Computed values

formula & symmetry & theory & cell volume per atom [Å³ per atom] & experiment \\
\hline
Sr$_{2}$C$_{12}$HF & P$\bar{6}$m2, no. 187 & r²SCAN & 10.8 & - \\
Cu$_{4}$Sn & R$\bar{3}$m, no. 166 & r²SCAN+rVV10 & 13.3 & - \\
Zn2TeSe & I-42d & HSE06+D3 & 24.7 & - \\
W$_{2}$Be$_{2}$C$_{3}$ & P6$_{3}$/mmc, no. 194 & HSE & 8.6 & - \\
CsNi$_{2}$P$_{2}$ & I4/mmm, no. 139 & r²SCAN & 21.0 & - \\
XeF$_{2}$ & I4/mmm, no. 139 & r²SCAN+rVV10 & 20.2 & - \\
Y$_{2}$Ag$_{7}$O$_{2}$IBr$_{7}$Cl & I4mm, no. 107 & r²SCAN & 23.4 & - \\
Mg2HgAs2 & Ibca & r²SCAN+rVV10 & 24.2 & - \\
CaMg$_{2}$Sb$_{2}$ & P$\bar{3}$m1, no. 164 & HSE & 28.4 & volume 28.51 Å³/atom (diffraction) \\
Ba$_{2}$CuAu & P6$_{3}$/mmc, no. 194 & r²SCAN & 38.3 & - \\
Li2CuAl & F-43m & GGA-PBEsol & 13.4 & - \\
AgScOSe & P4/nmm, no. 129 & HSEsol & 16.1 & - \\
Lu2PdC3 & P4/nmm & r²SCAN & 14.5 & - \\
Cu3Zn2AsO6 & R-3c & r²SCAN & 11.2 & - \\
WRe$_{9}$Ru$_{2}$Os$_{3}$ & P$\bar{6}$2m, no. 189 & r²SCAN & 14.5 & - \\
GeSbTe & P$\bar{3}$m1, no. 164 & r²SCAN+rVV10 & 28.8 & - \\